compound; space group; functional; result; measured
Ag2S; P4/nmm; HSE06 hybrid DFT; "computed lowest direct bandgap 2.33 eV; computed Eg (with SOC) 1.10 eV"; Ag2S (P21/c): band gap 1.1 eV, band gap 1.0 eV (300 K)
BaTe2O6; Cmcm; HSE06 hybrid DFT; "computed lowest direct bandgap 3.98 eV; computed Eg (with SOC) 3.33 eV; computed minimum direct band gap with spin-orbit coupling 3.99 eV"; -
RhK₆F₁₂; P1̄; HSE06 hybrid DFT; computed lowest direct bandgap 2.36 eV; -
K3Mg2PaSe6; C2/m; HSE06 hybrid DFT; "computed lowest direct bandgap 2.91 eV; computed Eg (with SOC) 2.72 eV; computed minimum direct band gap with spin-orbit coupling 2.73 eV"; -
Ag3SbBr2F6; C2/m; HSE06 hybrid DFT; "computed lowest direct bandgap 2.77 eV; computed Eg (with SOC) 2.74 eV; computed minimum direct band gap with spin-orbit coupling 2.76 eV"; -
VCeBa₃S₆; R3̄c; HSE06 hybrid DFT; computed lowest direct bandgap 1.52 eV; -
Ba₃P₁₄; P2₁/c; HSE06 hybrid DFT; "computed lowest direct bandgap 2.56 eV; computed Eg (with SOC) 2.45 eV"; -
SnGa₄O₇; Pmn2₁; HSE06 hybrid DFT; "computed lowest direct bandgap 4.25 eV; computed Eg (with SOC) 3.89 eV; computed minimum direct band gap with spin-orbit coupling 4.24 eV"; -
PtRbH₂Cl₈; P1̄; HSE06 hybrid DFT; "computed lowest direct bandgap 1.32 eV; computed Eg (with SOC) 1.21 eV"; -
SnF4; Cmmm; HSE06 hybrid DFT; "computed lowest direct bandgap 5.78 eV; computed Eg (with SOC) 5.77 eV; computed minimum direct band gap with spin-orbit coupling 5.79 eV"; -
C17H12Cl2N2O2Pb; P-1; r2SCAN+rVV10; "computed lowest direct bandgap 2.70 eV; computed Eg (with SOC) 2.63 eV"; -
CuBa₂F₆; C2/m; HSE06 hybrid DFT; computed lowest direct bandgap 4.41 eV; -
C₁₁H₈BrN₃O; P1̄; HSE06 hybrid DFT; "computed lowest direct bandgap 3.17 eV; computed Eg (with SOC) 3.10 eV"; -
NbCsOBr₄; C2; HSE06 hybrid DFT; "computed lowest direct bandgap 2.88 eV; computed Eg (with SOC) 2.73 eV; computed minimum direct band gap with spin-orbit coupling 2.75 eV"; -
C₁₂H₁₆CoN₆O₂S₂; P1̄; HSE06 hybrid DFT; computed lowest direct bandgap 3.12 eV; -
Al2AmCl8; P2/c; r2SCAN+rVV10; "computed lowest direct bandgap 1.73 eV; computed Eg (with SOC) 1.08 eV"; -
half-Heusler AgMgSb; -; r2SCAN meta-GGA; "computed lowest direct bandgap 0.70 eV; computed Eg (with SOC) 0.50 eV"; AgMgSb (I-4c2): band gap 0.16 eV (estimate from experiment)
Rb2PbMgF6; Fm-3m; HSE06 hybrid DFT; "computed lowest direct bandgap 6.74 eV; computed Eg (with SOC) 5.83 eV; computed minimum direct band gap with spin-orbit coupling 6.11 eV"; -
Li₂KSbI₆; R3̄; HSE06 hybrid DFT; "computed lowest direct bandgap 3.37 eV; computed Eg (with SOC) 2.98 eV; computed minimum direct band gap with spin-orbit coupling 3.04 eV"; -
Al₃LiRb₂H₁₂; R3̄m; r2SCAN meta-GGA; computed lowest direct bandgap 3.75 eV; -
AuRb₂I₅; I4mm; HSE06 hybrid DFT; "computed lowest direct bandgap 0.92 eV; computed Eg (with SOC) 0.73 eV; computed minimum direct band gap with spin-orbit coupling 0.83 eV"; -
Cd₃Tl₄F₁₀; I4/mmm; HSE06 hybrid DFT; "computed lowest direct bandgap 5.01 eV; computed Eg (with SOC) 4.84 eV; computed minimum direct band gap with spin-orbit coupling 4.84 eV"; -
TiScS₃; C2/m; HSE06 hybrid DFT; computed lowest direct bandgap 1.16 eV; -
PuUCsO₆; Imma; HSE06 hybrid DFT; computed lowest direct bandgap 2.60 eV; -